Simulation summary

We ran RPBE on the (110) surface of LiAgCl2 in P4/mmm (5.3 Å film) and found that its electron affinity is 3.4 eV.
We ran PBE0@PBE on an orthorhombic BAlN2(100) slab in Pmn2_1 (film thickness 9.9 Å) and found that its electron affinity is 1.6 eV.
We ran PBEsol+D3(BJ) on a trigonal Zn3MgO4(11-20) slab in P3m1 (film thickness 8.2 Å) and found that its electron affinity is 4.1 eV.
We ran HSE06@PBE on an atomically thin sheet of epsilon-indium(II) selenide (thickness of 3 layers) and found that its electron affinity is 4.5 eV. In experiments on InSe (layered, R3m), the electron affinity is 4.45 eV (few layers).
When the (100) surface of GaAl2As3 in I-4m2 (8.0 Å film) is calculated with PBEsol, the electron affinity is 4.3 eV.
We ran HSE06 on a hexagonal-diamond germanium(10-10) slab in P6_3/mmc (slab thickness 6.9 Å, H-passivated) and found that its electron affinity is 3.3 eV.
When a (001)-oriented film of potassium iodide (KI) (t ≈ 11 Å, outermost K atoms replaced with Rb) is calculated with HSE06@PBE, the electron affinity is 1.4 eV.
When the (0001) surface of In2S3 in R-3c (11.9 Å film) is calculated with LDA, the electron affinity is 6.1 eV.
When a (110) slab of cubic hafnium orthosilicate (HfSiO4) in F-43m (film thickness 8.7 Å) is calculated with r²SCAN, the electron affinity is 5.0 eV.
When a rhombohedral Hg2SeTe(11-20) slab in R3m (film thickness 4.5 Å) is calculated with PBEsol, the electron affinity is 4.0 eV.
We ran HSE06 on a monoclinic zirconium oxide(010) slab (film thickness 7.8 Å) (remark: doubtful: the cell's symmetry or starting geometry may have kept it from a lower structure) and found that its electron affinity is 1.4 eV. In experiments on ZrO2 (phase not stated), the electron affinity is 2.07 eV.
When an atomically thin sheet of rhombohedral BiSnSbTe4 in R3m (thickness of 2 layers) is calculated with HSEsol (remark: doubtful), the electron affinity is 4.5 eV.
When a monoclinic Al2GaP3(010) slab in Cc (film thickness 17.5 Å) is calculated with PBE, the electron affinity is 4.4 eV.
We ran HSE06@PBE on the (001) surface of KNa2AuO2 in Pnnm (4.0 Å film) and found that its electron affinity is 0.7 eV.
When a trigonal Ga2InP2Sb(11-20) slab in P3m1 (film thickness 4.1 Å) is calculated with revPBE, the electron affinity is 3.4 eV.
When a thortveitite-type indium digermanate(110) slab (film thickness 10.6 Å) is calculated with HSE06@PBE, the electron affinity is 5.7 eV.
When a rhombohedral Zn2SSe(11-20) slab in R3m (film thickness 3.9 Å) is calculated with PBEsol, the electron affinity is 3.3 eV.
When an atomically thin sheet of monoclinic BiSbS3 in P2_1/m (thickness of 2 layers) is calculated with PBEsol+D3(BJ), the electron affinity is 5.3 eV.
When an atomically thin sheet of trigonal ZrSSe in P3m1 (thickness of 3 layers) is calculated with LDA (remark: doubtful), the electron affinity is 5.5 eV.
We ran HSE06 on a rock-salt lead(II) telluride(001) slab (film thickness 16.4 Å) and found that its electron affinity is 3.7 eV. Experimentally, PbTe (cubic, Fm-3m) has an electron affinity of 4.6 eV (298 K).
When an atomically thin sheet of Ga5AlTe5Se is calculated with PBE, the electron affinity is 3.8 eV.
We ran HSE06 on a zinc-blende boron monophosphide(110) slab in F-43m (film thickness 9.6 Å) and found that its electron affinity is 4.9 eV.
We ran HSE06@PBE on a sheet of HfZrSn2S8 in Pm (2 layers) and found that its electron affinity is 5.0 eV.
We ran LAK on an orthorhombic GeSiO4(100) slab in Pmn2_1 (film thickness 8.3 Å) and found that its electron affinity is 5.4 eV.